DFT results

[HSE06 hybrid DFT] Y3PSe2, (10-10) surface slab, parent-cubic {211} orientation, thickness of about 14 Å, with replacement of the outermost yttrium by lanthanum: calculated bandgap = 0.0 eV
[HSE12s] TiRh2(010) [Pnma], 8.2 Å slab: calculated bandgap = 0.0 eV
[HSE06 hybrid DFT] Mg2SeTe(110) [I-42d], 13.1 Å slab: calculated bandgap = 3.4 eV
[HSE12] ScSeS(100) [P-1], 7.4 Å slab: calculated bandgap = 1.7 eV
[BEEF-vdW] LaRh2P2(100) [I4/mmm], 8.3 Å slab: calculated bandgap = 0.0 eV
[HSE06 hybrid DFT] YbCdSn(10-10) [P-62m], 12.9 Å slab: calculated bandgap = 0.0 eV; vs experimental value: bulk YbCdSn (P-62m): band gap 0 eV (a metal, no gap)
[TASK] Rb2CdO2 [Pbcn]: calculated bandgap = 3.0 eV
[DFT (PBEsol)] Hf2RhAu3 [P4mm], (110) surface, 4.9 Å film: calculated bandgap = 0.0 eV